r²SCAN predicts that rhombohedral NiPt (space group R-3m, #166) (lattice parameters set to RuPt values) has a net magnetic moment of 0.6 μB per atom. Experimentally, unstrained NiPt (disordered, Fm-3m) has a saturation moment per atom of 0.25 μB (disordered, vibrating sample magnetometer).

HISS predicts that monoclinic LiLu2RuO6 (space group P2_1/c, #14) has a net magnetic moment of 0.3 μB per atom.

HSEsol gives L12 CrPd3 (remark: not the ground state) a net magnetic moment of 0.8 μB per atom.

GGA-PBEsol predicts that tetragonal Y3Fe2Cd (space group P4/mmm, #123) (lattice parameters set to Y3Fe2Zn values) has a net magnetic moment of 0.4 μB per atom.

GGA-PBEsol predicts that trigonal Co3PtNi2 (space group P3m1, #156) has a net magnetic moment of 1.1 μB per atom.

PBEsol+SOC gives rhombohedral Cu2NiO2 (space group R-3m, #166) a net magnetic moment of 0.2 μB per atom.

GGA-PBEsol gives tetragonal MnN (-1.5% uniaxial deformation along [110]) a net magnetic moment of 0.0 μB per atom.

HSE predicts that tetragonal CoNi2Ga (space group P4/mmm, #123) (uniaxially strained by -3% along [001], zero transverse strain) has a net magnetic moment of 0.8 μB per atom.

HISS predicts that orthorhombic Ta3Fe3Ni3AlGa2 (space group Imm2, #44) has a net magnetic moment of 0.5 μB per atom.

PBEsol+SOC predicts that orthorhombic MnNiIrSn (space group Pmmm, #47) has a net magnetic moment of 1.0 μB per atom.

GGA-PBEsol gives Fe3Ni3Sb2As (space group P-6) (remark: not the ground state) a net magnetic moment of 0.7 μB per atom.

GGA-PBEsol gives tetragonal FePtMnNi5 (space group P4/mmm, #123) a net magnetic moment of 1.2 μB per atom.

r²SCAN gives orthorhombic Ti2TaVMn (space group Fmm2, #42) a net magnetic moment of 0.6 μB per atom.

HSE12s gives tetragonal LiIn3Mn4Sn4 (space group I4mm, #107) a net magnetic moment of 1.4 μB per atom.

vdW-DF2 gives triclinic MnCr2S4 (space group P-1, #2) (lattice parameters set to MnCr2Se4 values) a net magnetic moment of 0.0 μB per atom. Measurements on unstrained MnCr2S4 (Fd-3m) find a saturation moment per atom of 0.1757 μB (single crystal, 1.8 K, SQUID magnetometry).

PBEsol+SOC gives Cu2Sb-type MnAlGe (+2% uniaxial deformation along [001]) a net magnetic moment of 0.7 μB per atom. In experiments on unstrained MnAlGe (Cu2Sb type, P4/nmm), the saturation moment per atom is 0.567 μB (spontaneous moment).